Experimentally, Re7B3 (P63mc) has a band gap of 0 eV (a metal, no gap). Re7B3 in P63mc was studied in DFT-r2SCAN, where its calculated electronic band gap equals 0.00 eV.
monoclinic Ca2 Mg1 O6 W1 in P21/c was studied in DFT-r2SCAN, where its largest eigenvalue of κ_lat (r2SCAN, phonon BTE, T = 300 K) equals 5.56 W m⁻¹ K⁻¹.
Within DFT-r2SCAN, tetragonal Ba2 Ge1 In7 in P4mm is found to have a r2SCAN logarithmically averaged phonon energy ħω_log of 6.7 meV, a clean-limit London penetration depth (r2SCAN) of 62 nm, a clean-limit coherence length (r2SCAN) of 1112 nm and a twice the first moment of the Eliashberg function α²F(ω) in r2SCAN of 49 meV².
rhombohedral H2 Hf1 Te1 in R-3m was studied in r²SCAN+rVV10, where its elastic shear modulus equals 28 GPa and its Young's modulus equals 71 GPa.